HgCd2S3 (mercury cadmium sulfide) (space group P63mc) | RPBE | volume 27 Å³/atom
ZrGe2SiO8 (space group C2) | SevenNet-l3i5 (machine-learned potential) | volume 19 Å³/atom
Be12Ta (space group I4/mmm) | PBE | volume 9 Å³/atom
strontium (space group Im-3m) | r2SCAN | volume 56 Å³/atom; vs measured: Sr (Fm-3m): volume = 56.32 Å³/atom (diffraction)
lithium niobate-type zinc metagermanate | PBEsol | volume 10 Å³/atom
Hf2ZrTiO8 (space group R3m), at 4 GPa | PET-OMAD-S (machine-learned potential) | volume 10 Å³/atom
CoPdNiSi6 (cobalt palladium nickel silicide) (space group Imm2), uniaxially strained by -0.8% along [010] | MACE-MPA-0 (machine-learned potential) | volume 14 Å³/atom
WMoO6 (space group P4/nmm), at 10 GPa | PET-MAD-S 1.6 (machine-learned potential) | volume 13 Å³/atom
BiLiGe2O6 (space group P4/mmm), external pressure of 6 GPa | PET-OMat-S (machine-learned potential) | volume 11 Å³/atom
PbCdI4 (space group P3m1) | PBE+D3(BJ) | volume 38 Å³/atom
AlGaBN3 (space group P3m1), external pressure of 9 GPa | PET-MAD-S 1.6 (machine-learned potential) | volume 9 Å³/atom
Ba2ZrSnO6 (barium zirconium tin oxide) (space group P4/mmm), under biaxial strain of +3.6% in the (110) plane | PBEsol | volume 15 Å³/atom